Calculated properties

Calculations on CaAl<sub>2</sub>ZrO<sub>6</sub> (calcium aluminum zirconium oxide) (R3) with HSE06 yield a formation energy of -3.3 eV atom⁻¹.
With LAK, we obtain for intermetallic Mg<sub>5</sub>Ag<sub>3</sub> (Cmmm) (remark: doubtful: it includes the strain energy of another functional's geometry) a formation energy of -0.1 eV atom⁻¹.
Calculations on Sn2ZrS3Te3 (P3m1) with rev-vdW-DF2 yield a formation energy of -0.6 eV atom⁻¹.
With OFR2, we obtain for Ag<sub>2</sub>BiF<sub>8</sub> (silver bismuth fluoride) (C2/m) (remark: doubtful: it includes the strain energy of another functional's geometry) a formation energy of -1.5 eV atom⁻¹.
With HSE06, we obtain for Hf<sub>2</sub>NbGe<sub>2</sub> (hafnium niobium germanide) (P4/mbm) a formation energy of -0.8 eV atom⁻¹.
Calculations on H<sub>4</sub>NiO<sub>2</sub>Br<sub>2</sub> (C2/m) with r²SCAN yield a formation energy of -1.0 eV atom⁻¹.
With PBEsol, we obtain for Ta<sub>2</sub>PtNiCu<sub>2</sub>Al<sub>2</sub> (P-4m2) a formation energy of -0.3 eV atom⁻¹.
With optB88-vdW, we obtain for B2 IrGa a formation energy of -0.4 eV atom⁻¹. In the lab, it shows a formation enthalpy of -86.6 kJ/mol (give or take 0.019, by direct synthesis calorimetry).
With r²SCAN, we obtain for Cu<sub>4</sub>Hg<sub>2</sub>SnGeSe<sub>8</sub> (Amm2) a formation energy of -0.3 eV atom⁻¹.
With HSE06, we obtain for PbSrSc<sub>4</sub>O<sub>8</sub> (lead strontium scandium oxide) (P-31m) a formation energy of -3.0 eV atom⁻¹.
Calculations on Mo<sub>2</sub>As<sub>2</sub>P (Cm) with r²SCAN yield a formation energy of -0.4 eV atom⁻¹.
With PBEsol, we obtain for SrCaMg4Cu4 (P-1) a formation energy of -0.1 eV atom⁻¹.
Calculations on Nb<sub>4</sub>Mn<sub>4</sub>Ni<sub>4</sub>Tl<sub>3</sub>Ga (P-43m) with PBEsol (remark: not the ground state) yield a formation energy of 0.2 eV atom⁻¹.
With HSE06, we obtain for MnNiTe<sub>2</sub>O<sub>8</sub> (P-3m1) (remark: doubtful: the run may have ended in a false, metastable or unconverged electronic or spin state) a formation energy of -0.8 eV atom⁻¹.
With HSE06, we obtain for Cs<sub>2</sub>SnClBr<sub>5</sub> (I4mm) (remark: doubtful: it includes the strain energy of another functional's geometry) a formation energy of -1.4 eV atom⁻¹.
With PBEsol, we obtain for MgCu3S2Se2 (R3m) a formation energy of -0.4 eV atom⁻¹.
Calculations on intermetallic La<sub>2</sub>NiCu (P4/mmm) with vdW-DF2 (remark: doubtful: it includes the strain energy of another functional's geometry) yield a formation energy of -0.2 eV atom⁻¹.
Calculations on BeAg2SiS4 (P1) with r²SCAN yield a formation energy of -0.6 eV atom⁻¹.
Calculations on Al<sub>7</sub>NSb<sub>6</sub> (I-4m2) with mBEEF (remark: doubtful: it includes the strain energy of another functional's geometry) yield a formation energy of -0.2 eV atom⁻¹.
With LAK, we obtain for SnC (tin carbide) (P-4m2) a formation energy of 1.3 eV atom⁻¹.
Calculations on Al<sub>3</sub>B<sub>4</sub>N<sub>4</sub>P<sub>3</sub> (R3m) with r2SCAN+rVV10 yield a formation energy of -0.6 eV atom⁻¹.
With PBEsol, we obtain for Sr<sub>2</sub>ZnO<sub>3</sub> (strontium zinc oxide) (P-3m1) a formation energy of -2.2 eV atom⁻¹.
With PET-OMat-S (machine-learned potential), we obtain for Pb2SSeSn2Te2 (R3m) a formation energy of -0.4 eV atom⁻¹.
With r²SCAN, we obtain for Ca2O10P2U (C2/m) a formation energy of -3.0 eV atom⁻¹.
With r²SCAN, we obtain for SrNiO<sub>3</sub> (strontium nickel oxide) (Pm-3m) a formation energy of -1.7 eV atom⁻¹.
Calculations on ZnInPTe (R3m) with BLYP yield a formation energy of -0.4 eV atom⁻¹.
Calculations on intermetallic WMoRuCo<sub>5</sub> (C2) with PBEsol yield a formation energy of -0.1 eV atom⁻¹.
Calculations on Y<sub>2</sub>Mn<sub>3</sub>CoGe<sub>4</sub> (yttrium manganese cobalt germanide) (P-4m2) with r²SCAN yield a formation energy of -0.6 eV atom⁻¹.
With LAK, we obtain for V2NbGa2 (P4/mbm) (remark: doubtful: it includes the strain energy of another functional's geometry) a formation energy of -0.2 eV atom⁻¹.
With rMS-RPBEl, we obtain for intermetallic LaMg<sub>5</sub>Ga<sub>2</sub> (Immm) (remark: doubtful: it includes the strain energy of another functional's geometry) a formation energy of -0.3 eV atom⁻¹.
Calculations on intermetallic TaW<sub>5</sub>Ti (Fmm2) with MACE-MPA-0 (machine-learned potential) yield a formation energy of 0.0 eV atom⁻¹.
With HSE06, we obtain for CaCuBi (Pnma) (remark: doubtful: it includes the strain energy of another functional's geometry) a formation energy of -0.6 eV atom⁻¹.